compound	space group	system	observed	functional	remark	result
HfFe2Sn	Fm-3m	-	-	PBEsol	-	volume 14 Å³ per atom
GeIBr2	C2/m	-	-	PET-OMat-S+D3(BJ) (machine-learned potential)	without LO-TO splitting	highest zone-center phonon 305 cm⁻¹
BiAuOSe	Cmme	on the lattice of YAuOSe	-	rev-vdW-DF2	-	theoretical band gap 0.0 eV
MgYSn2	P4/mmm	-	-	r2SCAN-L	-	volume 25 Å³ per atom
Hf3TiP4	P3m1	at 2.5 GPa	-	r2SCAN-L	-	volume 17 Å³ per atom
Li2HfCl6	R-3	-3% uniaxial strain along [11-20]	-	HSE06+D3	-	lowest optical phonon at the zone centre (negative if imaginary) 87.01 cm⁻¹
Fe3Se	Cmcm	-	-	PBEsol	-	longitudinal speed of sound in a polycrystal 5.138 km/s; transverse speed of sound in a polycrystal 2.595 km/s; elastic Debye temperature 376.9 K
CaTiIr2	P4/mmm	-	-	HSE06	-	density of states within about 0.2 eV of the Fermi level 0.302 states/eV per atom
Sr2PdLiN	P4/mmm	-	-	PET-MAD-S 1.6 (machine-learned potential)	-	lowest optical phonon at the zone centre (negative if imaginary) 62.95 cm⁻¹
SiTe2	I-42d	-0.8% uniaxial strain along [001]	-	PET-OMat-S (machine-learned potential)	-	volume 36 Å³ per atom
NiB4	R-3m	-1% biaxial strain in the (0001) plane	-	r2SCAN	-	density of states within about 0.2 eV of the Fermi level 0.154 states/eV per atom; energy relative to the unstrained cell 1.958 meV/atom; mean in-plane stress, positive in tension -4.332 GPa
RhSn2	Fm-3m	-	-	SCAN	-	density of states within about 0.2 eV of the Fermi level 0.363 states/eV per atom; mean Fermi velocity 8.860 10⁵ m/s
YLuBiO2	I4mm	-	-	HSE06	-	theoretical band gap 0.0 eV
Bi3O4Cl	P4/mmm	-	Bi3O4Cl (C2/c): volume 18.66 Å³/atom (293 K, diffraction)	PBEsol	-	volume 17 Å³ per atom
YB2C2	I4/mcm	-	-	LDA	-	volume 10 Å³ per atom
Sn3STe5	P3m1	-	-	rVV10	-	density 6.123 g/cm³; mean distance to the nearest neighbour 3.035 Å; lattice constant a 4.352 Å; lattice constant c 16.96 Å; mean distance from the Sn site to its first shell of neighbours 3.047 Å
ZrPtPdZn	F-43m	-	-	PBEsol	-	density of states within about 0.2 eV of the Fermi level 0.587 states/eV per atom; mean Fermi velocity 4.947 10⁵ m/s; elastic constant C11 176.3 GPa; elastic constant C12 176.1 GPa; elastic constant C44 41.41 GPa; Drude plasma energy (mean over directions) 4.919 eV
Ni2Co3Pd	P-6m2	-0.5% biaxial strain in the (11-20) plane	-	r2SCAN+rVV10	-	magnetic moment 1.3 μB per atom
BaSrICl3	R3m	-	-	TASK	-	theoretical smallest direct gap 7.217 eV
PdTe2	P-3m1	-	-	PET-OMat-S (machine-learned potential)	-	lowest optical phonon at the zone centre (negative if imaginary) 73.50 cm⁻¹
LiHfIrSi	F-43m	-	-	PBEsol	-	static dielectric constant 27
Al8P4As3Sb	P3m1	-	-	r2SCAN-L	-	electron effective mass 0.40 electron masses
YNi4Ga	Cmmm	-	-	PBEsol	-	density of states within about 0.2 eV of the Fermi level 0.554 states/eV per atom; shear modulus (Hill average) 73.11 GPa; Young's modulus (Hill average) 190.1 GPa; Drude plasma energy (mean over directions) 3.785 eV; resistivity times mean free path, ρλ (mean over directions) 15.18 10⁻¹⁶ Ω m²; Poisson's ratio (Hill average) 0.300
ZrAuIn	F-43m	-	-	HSE06	-	theoretical band gap 0.7 eV